Simulation summary

BaS (barium sulfide) (No. 194), (11-20) face, d_slab = 4.4 Å | HSE06@PBE | computed lowest direct bandgap 3.470 eV [experimental value: bulk BaS (phase not stated): smallest direct gap 3.94 eV (2 K, at X)]
GeSi2N4 (No. 11), neutral V_N defect (site 3 of 4), cell size N_atoms = 28 | DFT (PBEsol) | mean radial displacement of the defect's first coordination shell (positive outward) -0.092 Å | max. displacement of host atoms 0.202 Å
ordered Hf0.5Ti0.5O2 (No. 12), Ta_Hf defect, site fraction 1/6 | DFT (PBEsol) | a 10.70 Å | unit-cell edge length b 3.904 Å | unit-cell parameter c 7.729 Å | ⟨dNN⟩ (dopant site, 6-fold coordination) 1.980 Å | per-atom volume change ΔV/V0 -0.522 %
Mg2ZnSi3N6 (No. 8) | MACE-MPA-0 (machine-learned potential) | volume per atom 11 Å3/atom
Ge5C3 (P-43m) | SCAN | E_form 0.6 eV per atom
TiTa2NbO8 (Imm2), (010) surface, 10.3 Å film | DFT (PBEsol) (remark: doubtful) | net spin moment 0.1 μB/atom
BaSrTi2O6 (BST50) (No. 225) | DFT-LDA (remark: doubtful: the cell and its end members may not have kept one structure) | ΔH_mix relative to SrTiO3 (I4/mcm) and BaTiO3 (I4/mcm) 8.557 meV/atom
Pt3Ga7 (Im-3m), neutral Ga vacancy (7-fold site), 40-atom cell, Pt-rich | r2SCAN meta-GGA | defect formation enthalpy ΔHf 1.1 eV
CsSnICl2 (No. 123) | HSE06 hybrid DFT (remark: doubtful: it includes the strain energy of another functional's geometry) | ΔH_mix relative to CsSnI3 (Pm-3m) and CsSnCl3 (Pm-3m) 10.98 meV/atom
defect chalcopyrite CdGa2Se4 (I-4) | DFT-LDA | volume per atom 24 Å3/atom [experimental value: volume 25.28 Å³/atom (diffraction)]
ordered Hf0.5Zr0.5N (No. 2) | r2SCAN meta-GGA | a 3.217 Å | unit-cell edge length b 5.570 Å | unit-cell parameter c 5.601 Å
CuPt-ordered GaP0.5As0.5 | DFT (PBEsol) | computed largest energy gap near the Fermi level 0.715 eV | computed highest occupied to lowest unoccupied eigenvalue gap 0.715 eV [experimental value: GaP0.5As0.5 (alloy, F-43m): band gap 2.0 eV (300 K)]
CsTlClI (P4mm), (110) surface, 3.4 Å film | r2SCAN meta-GGA | computed energy band gap 3.3 eV
Co2NiSi6 (No. 139), (100) face, d_slab = 5.7 Å | DFT (PBE) | surface formation energy 1.6 J m-2
Fe7NiB4 (No. 38) | DFT (PBE) | computed energy band gap 0.0 eV
K2Ag2SiGeO6 (No. 5) | SevenNet-l3i5 (machine-learned potential) | volume per atom 16 Å3/atom
PtSTe (No. 156), (11-20) face, d_slab = 5.8 Å | r2SCAN meta-GGA (remark: doubtful: it includes the strain energy of another functional's geometry) | surface formation energy 0.9 J m-2
Ta3Nb3AsP5 (No. 8) | r2SCAN meta-GGA | ΔH_mix relative to TaNbP2 (Cm) and TaNbAs2 (Cm) 5.895 meV/atom
GeBi2Se4 (No. 160), nanosheet, 1-layer-thick film | r2SCAN meta-GGA (remark: doubtful) | CBM depth below vacuum 4.7 eV
Ti2Ni2GeSi (No. 11) | DFT (PBEsol) (remark: doubtful: the average over energy may be far from the value at the Fermi level itself, and can even change the other way) | density of states within about 0.4 eV of the Fermi energy 0.571 states/eV per atom
HfZrTi2Se8 (P2/m), P substituting for Se (site 3 of 4), 1 in 16 | DFT-LDA | density of states within about 0.4 eV of the Fermi energy 0.303 states/eV per atom
ordered Ta0.75Nb0.25 (No. 65), (010) face, d_slab = 4.7 Å | DFT (PBE) | density of states within about 0.2 eV of the Fermi energy 1.361 states/eV per atom
SnSSe (No. 31), nanosheet, 2-layer stack | PBE+D3(BJ) | direction-averaged hole mass mh (harmonic mean) 0.575 m_0
Ga3NAs2 (No. 156), (11-20) face, d_slab = 7.5 Å | DFT (PBEsol) | E_vac − E_VBM 5.2 eV